Crystal	Symmetry	System	Theory	Remark	Theoretical band gap [eV]	experiment
orthorhombic PbSe	Cmcm	atomically thin sheet, number of layers: 1	HSE06@PBE	doubtful: the k-points may have missed a band edge, or a crossing of bands	1.83	bulk PbSe (phase not stated): band gap 0.26 eV (direct, at L point)
monoclinic MoSSe₃Sn	Cm	-	PBE+D3(BJ)	-	0.00	-
monoclinic N₅Sc₃Y₂	C2/m	-	DFT-PBE	doubtful: so small a gap may close between the k-points	0.04	-
monoclinic Mg₂Zn(110) surface	C2/c	t_film = 8.6 Å	WC	-	0.00	-
cubic CaMoO₆Sr₂	Fm-3m	-	HSE06@PBE	-	3.91	CaMoO6Sr2 (P21/c): band gap 2.7 eV (powder, diffuse reflectance)
4H-CSi	-	-	HSE06@PBE	-	3.17	band gap 3.1 eV (4H, 298 K)
orthorhombic CuPdSn₂(010) surface	Pnnm	t_film = 7.0 Å	DFT-PBEsol	-	0.00	-
In3Al2PAs4	Cm	-	PBE0@PBE	-	1.75	-